| Formula | Symmetry | Case | Functional | Remark | Result | expt. |
|---|---|---|---|---|---|---|
| ruthenium (Ru) | - | -3% uniaxial strain parallel to [11-20] | GGA-PBEsol | - | mean atomic volume 13.1 Å3/atom | unstrained Ru (P63/mmc): volume 13.55 Å³/atom (diffraction) |
| tetragonal TiIn<sub>3</sub> intermetallic | I4/mmm, #139 | - | optB88-vdW | - | E<sub>f</sub> 0.00 eV per atom | - |
| tetragonal Zr<sub>8</sub>FeNiCo<sub>2</sub> intermetallic | P422, #89 | - | r2SCAN+rVV10 | doubtful: it includes the strain energy of another functional's geometry | E<sub>f</sub> -0.16 eV per atom | - |
| tetragonal tantalum palladium nickel germanide (TaPdNi<sub>2</sub>Ge<sub>2</sub>) | P4mm, #99 | - | PBEsol+SOC | - | density of states within about 0.2 eV of the Fermi energy 0.788 states/eV per atom; largest atomic spin magnetic moment 0.093 μ_B; maximum absolute site-resolved orbital moment m<sub>orb</sub> 0.016 μ_B | - |